Simulation summary

crystal & space group & method & remark & result & experiment \\
\hline
CsNaPtP$_2$ & Cmcm & r²SCAN+rVV10 & - & total (electronic + ionic) dielectric constant 14 & - \\
GeAs & P63/mmc & r²SCAN+rVV10 & - & cell volume per atom 24 Å^3/atom & - \\
NaZn$_4$Sb$_3$ & P6$_3$/mmc & r2SCAN meta-GGA & only rough, in a semimetal & intermediate-to-maximum principal plasma frequency ratio 1 & - \\
V5Mo7P4 & C2 & r2SCAN meta-GGA & - & rms Fermi velocity 2.28 10⁵ m/s & - \\
Li2Ga3SbO8 & R-3m & r2SCAN meta-GGA & - & cell volume per atom 11 Å^3/atom & - \\
In(SH)S & Pmn2$_1$ & r2SCAN meta-GGA & - & maximum thickness-mode coupling k_t² for longitudinal bulk acoustic waves 15.1 %; maximum longitudinal piezoelectric coefficient d$_{33}$ 32.6 pC/N; maximum longitudinal piezoelectric stress coefficient 0.55 C/m²; maximum effective transverse piezoelectric coefficient e$_{31}$,f 0.71 C/m²; maximum longitudinal piezoelectric voltage coefficient 314.7 mV m/N; maximum energy harvesting figure of merit e$_{31}$,f²/ε 4.9 GPa & - \\
TaCaCsO4 & #129 & r2SCAN meta-GGA & without LO-TO splitting & top zone-centre optical mode 778 cm⁻¹ & - \\
RbNa$_2$Ag$_3$Sb$_2$ & R$\bar{3}$m & r²SCAN+rVV10 & - & crystal density 5.32 g/cm³; energy above the lowest-energy combination of other phases -5 meV atom⁻¹; cohesion energy 2.63 eV per atom & - \\
Sr2MgTeO6 & I4/m & HSE06 hybrid DFT & - & cell volume per atom 12 Å^3/atom & - \\
B1 sodium chloride & - & r2SCAN meta-GGA & - & formation enthalpy -2.1 eV per atom & formation enthalpy = -411 kJ/mol (298 K, thermochemical table) \\
MgCuAs & F$\bar{4}$3m & HSE06 hybrid DFT & - & calculated electronic band gap 0.1 eV & - \\
Na2Ta2O5 & P42/mmc & r2SCAN meta-GGA & - & total magnetic moment per atom 0.0 μB/atom & - \\